Computed values

Hf3TaC4 (space group R-3m); PET-OMat-S (machine-learned potential) (remark: without LO-TO splitting); highest zone-center phonon: 696 cm⁻¹
C40 WSi2, -1.2% isotropic strain within the (0001) plane; DFT-PBE (remark: without LO-TO splitting); highest zone-center phonon: 422 cm⁻¹; vs measured: WSi2 (I4/mmm): highest zone-centre phonon = 450 cm⁻¹ (film, Raman scattering)